Calculated properties

MACE-MPA-0+D3(BJ) (machine-learned potential) gives SnZrSr₂O₆ (space group #99) a relative total energy (Pmm2 phase taken as zero) of 0.05 meV per atom.
PBE+D3(BJ) gives TiHf₂S₆ (space group #164) (+1.6% (0001) biaxial strain) a cell volume per atom of 21 Å3/atom.
PBEsol gives LiLaAg2 (space group P4/mmm) a Debye temperature ΘD from the average sound velocity of 194.3 K.
PBEsol gives MgK₂H₄ (space group #139) (+2.4% (001) biaxial strain) a cell volume per atom of 16 Å3/atom. In experiments on unstrained MgK2H4 (I4/mmm), the volume is 15.82 Å³/atom (diffraction).
GFN1-xTB (tight binding) gives PbSi₂N₄ (space group #6) a calculated smallest direct gap of 0.845 eV.
r2SCAN predicts that NiTaGe₂Si₂ (space group #22) (remark: doubtful: it includes the strain energy of another functional's geometry) has a formation energy per atom of 0.1 eV per atom.
PBEsol predicts that Hf2ZrS6 (space group C2/m) has a hole conductivity effective mass (directional harmonic mean) of 0.619 m0.
PBE+D3(BJ) predicts that ZrBaO₂I₂ (space group #99) has a cell volume per atom of 25 Å3/atom.
r2SCAN predicts that Ba3V2Si4O14 (space group C2) has a total magnetic moment per atom of 0.2 μB/atom.
HSE06@PBE predicts that Pb₂BiNaO₆ (space group #99) has a calculated band-gap energy of 1.4 eV.
WC predicts that a nanosheet of Sn₂ZrHfSe₈ has a calculated band-gap energy of 0.6 eV.
vdW-DF-cx gives LaAlSi2O7 (space group C2) an electron effective mass m* of 0.50 m0.
HSE06 predicts that ordered CrSe₀.₅Te₀.₅ (space group #164) has a calculated band-gap energy of 0.0 eV.
PBE gives Sc2AlInN4 (space group Pmmm) a calculated band-gap energy of 0.9 eV.
EAM (force field) predicts that Ni₄Pd₂PtFe (space group #25) has a bulk elastic modulus of 169 GPa.
r2SCAN gives Ni₃PF₁₂ (space group #229) a total magnetic moment per atom of 0.3 μB/atom.